C49 Si₂Zr, neutral Zr vacancy defect, 30-atom cell, Si-rich; r2SCAN+D3(BJ)-ATM (remark: doubtful: it includes the strain energy of another functional's geometry); defect formation enthalpy ΔHf: 2.15 eV
monoclinic Si₃Sn (C2/m, No. 12); PBE0@PBE; theoretical lowest direct bandgap: 1.727 eV
MoSeTe (R3m), sheet, 1 layer; DFT (LDA) (remark: doubtful); VBM depth below vacuum: 5.83 eV
marcasite-type P₂Ru, neutral Ru vacancy defect, 24-atom cell, P-rich; PET-OMat-S (machine-learned potential); defect formation enthalpy ΔHf: 2.19 eV
tetragonal AgCuSn (I4/mmm, No. 139); DFT (PBE); unit-cell parameter a: 4.226 Å; c-axis length: 12.79 Å; crystallographic density Dx: 8.437 g cm⁻³; average nearest-neighbor distance: 2.743 Å; shortest interatomic contact: 2.713 Å
orthorhombic Cu₂MoTi(100) (Pmn2₁, No. 31), 8.8 Å film; DFT (PBE); electron work function: 4.51 eV
tetragonal MoO₁₂W₃ (P4, No. 75), Ta replacing W (site 1 of 3), 1 in 6; DFT (r2SCAN) (remark: doubtful: it includes the strain energy of another functional's geometry); substitutional energy: -0.66 eV
trigonal MgO₃Zn₂ (P-3m1, No. 164), Sb replacing Mg, under +3% of biaxial strain in the (0001) plane ({111} on the underlying cubic axes), 1 in 4; RPBE (remark: doubtful: it includes the strain energy of another functional's geometry); substitutional energy: 6.94 eV
orthorhombic Bi₂Se₃(100) (Pnma, No. 62), 17.5 Å film; DFT (PBE); theoretical lowest direct bandgap: 1.056 eV [measured: bulk Bi2Se3 (tetradymite, R-3m): band gap = 0.27 eV (298 K)]
roquesite (CuInS₂); DFT (PBEsol); formation energy per atom: -0.51 eV atom⁻¹ [measured: formation enthalpy = -221.7 kJ/mol, or -0.5744 eV/atom]
Bi₂GeS₂Te₂, isolated sheet; DFT (PBE) (remark: doubtful); VBM depth below vacuum: 5.23 eV
tetragonal HfO₆RuSr₂ (I4/m, No. 87); DFT (PBE); min. optical phonon freq. at Γ (imag. as negative): -44.72 1/cm